DFT results

We ran QSGW with the vertex on HgCs2Se2 [Pbam] (on the r2SCAN+rVV10 structure) and found that its calculated electronic band gap is 3.97 eV. Experimentally, it has an optical gap of 3.0 eV (at an unstated temperature, by diffuse reflectance, on a powder).
When Cs2TeI6 [Fm-3m] is calculated with HSE06, the calculated direct band gap is 2.33 eV.
When rutile ZnF2 is calculated with HSE06, the ion-clamped dielectric constant is 2.30.
When V3LiO8 [P21/m] is calculated with HSE06+D3, the mean atomic volume is 10.8 Å^3/atom. Measurements on it find a volume of 11.48 Å³/atom (diffraction).
When clinopyroxene CrLiGe2O6 [P21/c] is calculated with SCAN, the lattice constant a is 9.530 Å, the cell parameter along the b axis is 8.729 Å, the lattice parameter c is 5.337 Å and the β angle is 103.06 °. In the lab, it shows a = 9.792, b = 8.715, c = 5.335 Å (monoclinic pyroxene, low-temperature, 2 K, neutron powder diffraction, on the paper's own axes).
We ran r²SCAN on ZnTe [F-43m] and found that its ωTO(Γ) is 176 1/cm. Experiment gives ZnTe (F-43m) a zone-centre TO phonon of 179 cm⁻¹.
When Cr2HgS4 [Fd-3m] is calculated with PBE+D3 (remark: D3 may have made this false), the formation energy from the elements is -0.68 eV atom⁻¹.
When SrNa2GeS4 [R3c] is calculated with BLYP, the formation energy from the elements is -1.25 eV atom⁻¹.
We ran optB88-vdW on NaCl-type YbS and found that its shear modulus (isotropic average) is 52.2 GPa, its orientation-averaged Young's modulus is 113 GPa, its Poisson's ratio (polycrystalline average) is 0.0857, its c11 is 155 GPa, its c12 is -9.1 GPa and its c13 is -9.1 GPa.
We ran r2SCAN-L on alpha-Cd3P2 [P42/nmc] and found that its mean atomic volume is 24.1 Å^3/atom. In experiments on Cd3P2 (Pn-3m), the volume is 22.25 Å³/atom (diffraction).
We ran r²SCAN on Li2SiO3 [Cmc21] and found that its formation energy from the elements is -2.73 eV atom⁻¹. When it is measured, the formation enthalpy is -1648.1 kJ/mol (298 K).
When CdCl2-type NiI2 [R-3m] is calculated with GGA-PBEsol, the local spin moment on Ni is 1.11 μB. Measurements on it find an ordered moment of 1.6 μB (for Ni, at 4.2 K).
We ran PBE+D3 on NiPS3 [C2/m] (remark: D3 may have made this false) and found that its lattice constant a is 5.754 Å, its cell parameter along the b axis is 9.970 Å, its lattice parameter c is 6.432 Å and its β angle is 106.89 °. When NiPS3 (C2/m) is measured, a = 5.815, b = 10.087, c = 6.627 Å (monoclinic layered, powder XRD, on the paper's own axes).
We ran r²SCAN on Tl2Cd2(SO4)3 [P213] and found that its formation energy from the elements is -1.48 eV atom⁻¹.
When ZnNa2Ge2Se6 [I4/mcm] is calculated with vdW-DF-cx, the lattice constant a is 7.724 Å and the lattice parameter c is 18.716 Å. Measurements on it find a = 7.757, c = 18.734 Å (293 K, diffraction).
When rutile FeF2 is calculated with HSE06, the shear modulus (isotropic average) is 35.1 GPa, the orientation-averaged Young's modulus is 94.5 GPa, the Poisson's ratio (polycrystalline average) is 0.348, the c11 is 123 GPa, the c12 is 92.2 GPa and the c13 is 85.7 GPa. In experiments on it, the C11 is 121.1 GPa (298 K), the C12 is 98.7 GPa (at 1.5 K) and the C13 is 93.04 GPa (1.5 K).
We ran vdW-DF2 on C14 Mn2Nb and found that its mean atomic volume is 14.0 Å^3/atom.
When rock-salt CaTe [Fm-3m] (on the r2SCAN+rVV10 structure) is calculated with r2SCANh, the calculated direct band gap is 3.61 eV.
We ran B3LYP on Ti4CdCu3O12 [Im-3] and found that its lattice constant a is 7.437 Å. In the lab, it shows a = 7.39 Å (diffraction).
We ran PBE+D3 on Fe2TiO4 [Imma] (remark: D3 may have made this false) and found that its local spin moment on Fe is 3.15 μB. Measurements on Fe2TiO4 (phase not stated) find an ordered moment of 4.2 μB (for Fe, 4.2 K).
When Ni [Fm-3m] is calculated with r2SCAN+D4, the lattice constant a is 3.468 Å. Measurements on Ni (Fm-3m) find a = 3.52 Å (fcc, 298 K).
When B1 BaS is calculated with LDA, the mean atomic volume is 30.9 Å^3/atom. In experiments on BaS (Fm-3m), the volume is 32.58 Å³/atom (diffraction).
We ran GGA-PBEsol on alpha-Mo3Bi2O12 and found that its formation energy from the elements is -1.82 eV atom⁻¹.
We ran r2SCAN+D3 on cubic CeO2 and found that its mean atomic volume is 13.3 Å^3/atom. In the lab, CeO2 (Fm-3m) shows a volume of 13.19 Å³/atom (295 K, diffraction).
When magnesite (MgCO3) [R-3c] is calculated with BEEF-vdW, the bulk modulus B is 100 GPa. In the lab, it shows a bulk modulus of 108 GPa (calcite-type rhombohedral, 300 K, powder XRD in diamond-anvil cell).
We ran vdW-DF2 on ErAu [Pm-3m] and found that its formation energy from the elements is -0.94 eV atom⁻¹.
We ran LAK on rock-salt InTe (remark: the same as without the splitting, since it is a metal in LAK) and found that its NAC-corrected ω_max at Γ is 57.5 1/cm.
When spinel Fe2ZnO4 [Fd-3m] is calculated with revPBE+D3, the local spin moment on Fe is 3.65 μB and the local spin moment on O is 0.08 μB. As measured, it has an ordered moment of 4 μB (spinel, for Fe, extrapolated to 0 K).
When columbite Nb2MnO6 is calculated with r2SCAN+D3 (remark: D3 may have made this false), the local spin moment on Mn is 4.11 μB.
When Sb2O5 [C2/c] is calculated with r2SCAN+D4, the mean atomic volume is 11.4 Å^3/atom. Experiment gives it a volume of 11.37 Å³/atom (diffraction).
We ran vdW-DF3-opt2 on Tl3AsSe3 [R3m] and found that its bulk modulus B is 23 GPa.
When black orthorhombic PbCsI3 is calculated with GGA-PBEsol, the calculated direct band gap is 1.62 eV.